First-principles data

* orthorhombic ZnGeN2: r²SCAN+rVV10 cell volume per atom 11 Å³/atom; vs lab value: volume = 11.40 Å³/atom (diffraction)
* CdAl4As4S in Cm: G0W0 from r²SCAN (with r²SCAN's spin-orbit coupling added) calculated direct QP gap (G₀W₀+SOC) 2.78 eV, calculated energy difference between the lowest direct and fundamental quasiparticle gaps (G₀W₀ including spin–orbit coupling) 0.04 eV
* Ga2Ti5N3 in R-3m: r²SCAN cell volume per atom 12 Å³/atom
* monoclinic bismuth indium sulfide BiIn3S6 in P21/m, No. 11: strained cells' stresses (r²SCAN+rVV10) longitudinal elastic modulus (AMSET input) 68 GPa
* monoclinic magnesium rhodium oxide MgRh3O6 in P2/m, No. 10: r²SCAN cell volume per atom 11 Å³/atom
* cubic BaSrZnWO6 in F-43m, No. 216: HSE06 calculated minimum direct energy gap 4.58 eV, calculated electronic band gap Eg with SOC included 4.43 eV; vs lab value: BaSrZnWO6 (Fm-3m): band gap = 3.5 eV (powder, 295 K, diffuse reflectance)
* rhombohedral zinc gallium selenide Zn3Ga2Se6 in R3, No. 146: HSE06 with spin-orbit coupling where it matters, over all directions CBM effective mass 0.19 mₑ
* kyawthuite (BiSbO4): HSE06 with spin-orbit coupling, on the junction's k-mesh calculated bandgap of the junction crystal including SOC 4.13 eV
* rhombohedral strontium molybdenum oxide Sr3MoO6 in R-3, No. 148: a calculation of effective masses (r²SCAN on HSE06's structure, without spin-orbit coupling) VB1–VB2 splitting at the VBM 0.08 eV
* Mg2ZnP2 in P3m1, (11-20) surface: r²SCAN surface energy γ 0.9 J/m²
* triclinic Li4Ni3Ti3Nb2O16 in P1, No. 1: r²SCAN+U cell volume per atom 11 Å³/atom
* Cs3SCl in Pnma, (100) surface: r²SCAN surface energy γ 0.1 J/m²
* cubic niobium phosphide Nb3P in Pm-3n, No. 223: phonons alone in r²SCAN, at 300 K electron λ_mfp(300 K) 5.2 nm, ρph(300 K) 61.13 μΩ·cm
* AgVOF4 in P21/c: the Bethe-Salpeter equation for an X-ray absorption spectrum (on r²SCAN's bands) BSE absorption cross-section at the first O K-edge peak 4.76 Mb
* La2SmSi2 in P4/mbm: r²SCAN+rVV10 heat of formation -0.7 eV/atom
* tetragonal Fe-Co compound Fe8Co in I4/mmm, No. 139: r²SCAN heat of formation -0.1 eV/atom
* tetragonal Ti-Ni-Bi compound Ti4NiBi2 in I4/mcm, No. 140: r²SCAN+rVV10 modulus of rigidity 55 GPa, Young modulus 138 GPa
* cubic Fe-Co compound Fe11Co5 in Pm-3m, No. 221: PBEsol phonon-limited resistivity along the most conductive direction at 300 K 3.43 μΩ·cm, average transport spin polarization P (phonon scattering only) 88 %, magnitude of the mean phonon-limited current spin polarization 88 %, maximum spin polarization of the phonon-limited current over all directions 88 %
* TlTaTeO6 in P312: r²SCAN cell volume per atom 17 Å³/atom
* MgFe(CO3)2 in R-3: r²SCAN+U cell volume per atom 10 Å³/atom
* orthorhombic niobium iridium silicide NbIrSi in Pnma, No. 62: r²SCAN modulus of rigidity 134 GPa, Young modulus 344 GPa
* Y3Te2S2 in C2/m: r²SCAN+rVV10 modulus of rigidity 31 GPa, Young modulus 79 GPa
* ZrTa2N in P4/nmm: Meep, on r²SCAN WGP ER (λ = 365 nm) 22.0 dB, wire grid polarizer transmission (365 nm) 65 %
* monoclinic yttrium hafnium nitride Y3Hf2N4 in C2/m, No. 12, (101) facet: r²SCAN E_vac − EF 2.2 eV